Simulation summary

zinc-blende GaSb; DFT (PBE); bulk modulus 45 GPa [observed: bulk modulus = 57.92 GPa]
hexagonal ordered Mo0.5W0.5N (P-6m2), SL with (m, n) = (4, 4); DFT (PBE); volume 10.1 Å³ per atom
BiSbSe3, two-dimensional (2D) nanosheet; PBE+D4 (remark: doubtful); electron affinity 4.89 eV
TiSeTe, two-dimensional (2D) nanosheet, 2L, θ = 180°, Se atop Te; PBE+D3(BJ) (remark: doubtful); work function 4.74 eV
HfSe2, two-dimensional (2D) nanosheet, parallel-stacked bilayer, Se on top of Se; HSE06+D3(BJ)-ATM; computed smallest direct gap 2.225 eV
rutile HfO2 (P42/mnm); DFT (PBEsol); energy of formation -3.51 eV per atom [observed: HfO2 (monoclinic, P21/c): formation enthalpy = -1144.7 kJ/mol (298 K)]
tetragonal LaScTa2O8 (I-4); DFT (PBEsol); mean electron mass 3.49 electron masses
Sb2SSeTe, two-dimensional (2D) nanosheet, 2L, θ = 180°, Te atop Sb; r2SCAN+D3(BJ) (remark: doubtful); electron affinity 5.46 eV
Pb4C2SiGe (Pm), 2 + 2 superlattice; optB88-vdW (remark: doubtful: it includes the strain energy of another functional's geometry); energy of formation 1.07 eV per atom
MoSe2, two-dimensional (2D) nanosheet, parallel-stacked bilayer with Se in the hollow position; PBE+SOC (remark: doubtful); electron affinity 3.85 eV
VS2, sheet, two layers, turned 180°, S over a hollow; PBE+D3(BJ); net moment 0.29 μB per atom
monoclinic HfZrNb2Se8 (P2/m); r2SCAN+D3(BJ); mean distance from Nb to its 6 nearest neighbours 2.616 Å
SnS2, two-dimensional (2D) nanosheet; PBE+D3(BJ); electron affinity 5.17 eV
chalcopyrite CuAlSe2; PET-MAD-S 1.6 (machine-learned potential); volume 21.6 Å³ per atom [observed: volume = 21.54 Å³/atom (diffraction)]
rock-salt CdTe (Fm-3m); DFT (PBE); computed band gap 0.00 eV [observed: CdTe (F-43m): band gap = 1.5 eV (single crystal, 300 K, photoacoustic absorption edge)]
rhombohedral Ti2Ni2SiGe (R3m), SL with (m, n) = (1, 1); DFT (PBE); hole mass (harmonic mean over directions) 0.960 m_e